First-principles data

r2SCAN meta-GGA gives CrNaSe2 in R-3m a calculated maximum gap around the Fermi energy of 1.077 eV and a calculated occupied-unoccupied gap of 1.077 eV.

DFT (PBEsol) predicts that the neutral point defect V_{N} (next to 1 Si) in ZnSiN2 in R3m (28 atoms per supercell) has a total magnetic moment per cell of 0.999 μ_B and a max. atomic spin moment m_s of 0.141 μ_B.

PET-OMAD-S (machine-learned potential) predicts that the neutral point defect N_{i} in α-WSi2 (27-atom cell, Si-rich growth conditions) has an energy of formation of 2.61 eV.

rev-vdW-DF2 predicts that a 2D form of Ni2SbPS6 in P31m (layer count 2) has a max. atomic spin moment m_s of 0.649 μ_B.

As measured, bulk PdCu (Pm-3m) has a band gap of 0 eV (metallic, no gap). WC predicts that the (110) surface of B2 PdCu in Pm-3m (8.5 Å film) has a calculated energy gap of 0.00 eV.

rev-vdW-DF2 gives BeBrCl in Ima2 a formation energy per atom of -1.41 eV per atom.

DFT-LDA predicts that hexagonal close-packed Al (remark: doubtful) has a N(E) within ~0.4 eV of E_F of 0.445 states/eV per atom.

PET-OMat-S+D3(BJ) (machine-learned potential) gives the neutral point defect C_{i} in SnSi4C5 in P3m1 (30-atom simulation cell, with respect to the elemental phases) an energy of formation of 4.61 eV.